Calculations on AuCu3-type GdSn3 with DFT (LDA) (remark: not the ground state) yield an average DOS within approximately ±0.2 eV of the Fermi level of 0.795 states/eV per atom, an average v_F of 4.831 10⁵ m/s and a maximum spin magnetic moment on a single atom of 6.748 Bohr magnetons.
With DFT-r2SCAN, we obtain for LiCd2ScTe4 in I-42m, No. 121 a minimum optical phonon frequency ω_min at the Γ point (imaginary modes negative) of 40.24 cm^-1.
Calculations on CS2 in Cmce (at 1 GPa) with PBEsol+D3 yield an average electron effective mass of 0.95 m_0.
Calculations on Ta2MnOs in P4/mmm with DFT (LDA) (remark: doubtful: it includes the strain energy of another functional's geometry) yield a formation energy of -0.2 eV/atom.
With MS0, we obtain for TiRuRhAl in F-43m, No. 216 (-2.4% biaxial strain in the (110) plane) a strain-induced change in total energy of 25.97 meV per atom and an average in-plane stress (tensile positive) of -12.77 GPa.
With DFT-r2SCAN, we obtain for FeNi9Li2 in P4/mmm (on the lattice of FeNi9Cu2) an average nearest-neighbour interatomic distance of 2.469 Å and a ⟨d⟩ from the Li site to its 12 NNs of 2.480 Å.
Calculations on VCo3 in P6_3/mmc, No. 194 (+1.5% biaxial strain in the (0001) plane) with PET-OMat-S (machine-learned potential) yield an atomic volume of 11 Å³/atom. In the lab, unstrained VCo3 (P6/mmm) shows a volume of 11.21 Å³/atom (diffraction).
With r²SCAN+SOC, we obtain for Ba4Sn in I4/m, No. 87 an average DOS within approximately ±0.2 eV of the Fermi level of 0.899 states/eV per atom.
With DFT-r2SCAN, we obtain for Sr2MgPb3 in Cm, No. 8 a K_0 of 33 GPa.
With PET-OMAD-S (machine-learned potential), we obtain for pyrite-type GeN2 in Pa-3, No. 205 an atomic volume of 9 Å³/atom.
Calculations on Mg3CoO6 in R-3, No. 148 with PET-OMat-S (machine-learned potential) (remark: without LO-TO splitting) yield a highest phonon wavenumber at q = 0 (without LO–TO splitting) of 615 cm^-1.
With PBEsol+DMFT, we obtain for Fe3RhPt2 in P3m1, No. 156 a maximum long-time d-shell magnetic moment in the paramagnetic phase of 2.443 Bohr magnetons and a maximum equal-time d-shell moment of 2.745 Bohr magnetons.
With OFR2, we obtain for CaIrO3 in P6322 an atomic volume of 13 Å³/atom. When CaIrO3 (Cmcm) is measured, the volume is 11.34 Å³/atom (diffraction).
Calculations on Ti3Ga3Al2 in Pmmm, No. 47 with DFT-r2SCAN yield a formation energy of -0.5 eV/atom.
With optB88-vdW, we obtain for 2H-niobium disulphide in P6_3/mmc, No. 194 (-1% uniaxial strain along [11-20]) an average DOS within approximately ±0.2 eV of the Fermi level of 0.928 states/eV per atom, a strain-induced change in total energy of 0.862 meV per atom and a σ (uniaxial, tension positive) of -1.539 GPa.
With SevenNet-l3i5 (machine-learned potential), we obtain for Ag4PbBi in F-43m, No. 216 a minimum optical phonon frequency ω_min at the Γ point (imaginary modes negative) of 21.89 cm^-1.